Simulation summary

Measurements on bulk H2NiO2 (P-3m1) find a band gap of 3.5 eV (powder, UV-Vis diffuse reflectance edge). Calculations on a sheet of H2NiO2 (space group P-3m1) (2 layers) with HSE03 yield a computed band gap of 2.9 eV.

Calculations on Li2ClF(110) surface (space group P4/mmm) (16.5 Å thick layer) with DFT (r2SCAN) (remark: doubtful: the cells may differ in a second way, such as a distortion that only some of them made, so their differences needn't come from the stated change) yield a computed band gap of 7.0 eV.

With PBE+D3(BJ), we obtain for In2AlNP2 (space group P3m1) a computed band gap of 0.0 eV.

In the lab, bulk SnSe (orthorhombic layered, Pnma) shows a band gap of 0.98 eV (80 K, optical absorption). With SCAN, we obtain for rock-salt tin monoselenide(001) surface (space group Fm-3m) (9.0 Å thick layer) a computed band gap of 0.4 eV.

Calculations on InAl2P3(100) surface (space group Cmc21) (6.0 Å thick layer) with HSE06@PBE yield a computed band gap of 2.0 eV.

Calculations on Pd2SeS3 (space group Pc) with rev-vdW-DF2 (remark: doubtful: it relaxed to a cell whose proportions differ from the given one's by over 8%) yield a computed band gap of 0.0 eV.

When bulk InS (β, orthorhombic, Pnnm) is measured, the band gap is 2.07 eV (indirect). Calculations on a sheet of InS (space group P63/mmc) (4 layers) with PBEsol+D3(BJ) yield a computed band gap of 1.0 eV.

As measured, bulk Ta2O5 (Amm2) has a band gap of 4.0 eV (powder, diffuse reflectance). With DFT-PBE, we obtain for the (110) surface of Ta2O5 (tantala) (space group Cmmm) (7.4 Å thick layer) a computed band gap of 2.8 eV.

Calculations on B2NP(11-20) surface (space group R3m) (8.6 Å thick layer) with SCAN yield a computed band gap of 0.5 eV.

With HSE06@PBE, we obtain for Li4C2PN3 (space group Amm2) a computed band gap of 3.0 eV.

Calculations on MgZnTe2(11-20) surface (space group P3m1) (8.8 Å thick layer) with DFT-PBEsol yield a computed band gap of 2.2 eV.

Calculations on the (11-20) surface of YNaOS (space group P3m1) (6.4 Å film) with DFT (LDA) yield a computed band gap of 2.5 eV.

Calculations on Mg2ZnS3 (space group P-3m1) with HSE06@PBE yield a computed band gap of 2.7 eV.

Calculations on In6Al(100) surface (space group C2/m) (11.7 Å thick layer) with DFT-PBE yield a computed band gap of 0.0 eV.

Calculations on Heusler Ni2MnSn (space group Fm-3m) with RPBE yield a computed band gap of 0.0 eV.

Calculations on CoNi2Si6(10-10) surface (space group P-3m1) (13.2 Å thick layer) with revPBE yield a computed band gap of 0.0 eV.

In experiments on bulk CdO (rocksalt, Fm-3m), the band gap is 0.84 eV (300 K, indirect). Calculations on the (110) surface of monteponite (cadmium(II) oxide) (6.7 Å thick layer) with hybrid DFT (HSE06) yield a computed band gap of 0.6 eV.

Calculations on SnGe3O8 (space group C222) with HSE06@PBE yield a computed band gap of 3.5 eV.

With hybrid DFT (HSE06), we obtain for AgCuCl2(11-20) surface (space group P3m1) (5.9 Å thick layer) a computed band gap of 3.1 eV.

Calculations on W3MoS4Te3Se (space group Pm) with HSE06@PBE yield a computed band gap of 1.1 eV.

Experiment gives bulk CsCl (CsCl type, Pm-3m) a band gap of 8.3 eV (mostly low-temperature values). Calculations on the (110) surface of rock-salt CsCl (space group Fm-3m) (9.8 Å film) with r2SCAN+rVV10 yield a computed band gap of 5.0 eV.

Calculations on InGaNAs (space group P3m1) with RPBE yield a computed band gap of 0.0 eV.

With r2SCAN+D4, we obtain for InAlSb2(11-20) surface (space group P3m1) (6.7 Å thick layer) a computed band gap of 0.7 eV.

With DFT (LDA), we obtain for WMoSeS3 (space group P3m1) a computed band gap of 0.7 eV.